Computed values

[LDA] Co8Si3Ge (space group Pm), ferromagnetic (remark: doubtful: it includes the strain energy of another functional's geometry): E_form = -0.43 eV atom⁻¹
[r²SCAN] CsTaTe3 (space group P63/mmc): density = 6.178 g/cm3, nearest-neighbor distance averaged over all atoms = 3.041 Å, lattice parameter a = 8.244 Å, length of lattice vector c = 6.363 Å, mean distance between the tellurium site and the 2 closest atoms = 2.796 Å
[PET-OMat-S (machine-learned potential)] TaSbO5 (space group I4mm), at p = 1.5 GPa: mean atomic volume = 18.6 Å³ per atom
[PW91] Pt2Ni2GeSi3 (space group Pm): N(E) within ~0.2 eV of EF = 0.261 states/eV per atom
[GW (G0W0@PBE)] CsPbBr2Cl (space group P4/mmm), +2% equibiaxial strain in (110): computed bandgap = 2.37 eV [measured: unstrained CsPbBr2Cl (phase not stated): band gap = 2.57 eV (polycrystal)]
[PET-OMat-S (machine-learned potential)] In2AlN2Sb (space group P3m1): wavenumber of the lowest-lying optical phonon at the Brillouin zone centre (negative if imaginary) = 28.71 cm⁻¹
[GFN1-xTB (tight binding)] SnPt3SSe7 (space group P3m1), +2.4% (0001) biaxial strain, out-of-plane dimension fixed: N(E) within ~0.4 eV of EF = 0.443 states/eV per atom, strain energy per atom = 13.23 meV/atom, mean in-plane normal stress in the tension-positive convention = 4.486 GPa
[SevenNet-0 (machine-learned potential)] LaBiAl2O6 (space group I-42m), -0.5% [001] uniaxial strain: mean atomic volume = 11.0 Å³ per atom
[GGA-PBE] In7P3Sb4 (space group Imm2): maximum first-shell In–neighbour separation r_max = 2.833 Å
[GGA-PBEsol] PbGe2SiO8 (space group C2): computed bandgap = 1.77 eV
[PET-OMat-S (machine-learned potential)] NbAs (space group I41md), +2% (110) biaxial strain, out-of-plane dimension fixed: strain energy per atom = 16.29 meV/atom, mean in-plane normal stress in the tension-positive convention = 6.976 GPa
[GGA-PBE] Nb3V3Fe2 (space group R3m): density = 7.911 g/cm3, nearest-neighbor distance averaged over all atoms = 2.594 Å, lattice parameter a = 4.316 Å, length of lattice vector c = 21.21 Å, mean distance between the iron site and the 14 closest atoms = 2.821 Å
[PET-OMAD-S (machine-learned potential)] C40 CrSi2 (space group P6222) (remark: without LO-TO splitting): ω_max(Γ) = 467 cm⁻¹ [measured: highest zone-centre phonon = 456 cm⁻¹ (the highest Raman-active mode, at 295 K, by Raman spectroscopy, on a single crystal)]
[HSE06@PBE] dolomite (CaMgC2O6), -3.6% (0001) biaxial strain, out-of-plane dimension fixed: computed bandgap = 7.28 eV
[r2SCAN+D4] CsCl-type LaHg (space group Pm-3m), +3% biaxial strain in the (001) plane (remark: doubtful): strain energy per atom = 6.359 meV/atom
[rSCAN] CoPt2NiSi2 (space group R3m), at 20 GPa: N(E) within ~0.2 eV of EF = 0.277 states/eV per atom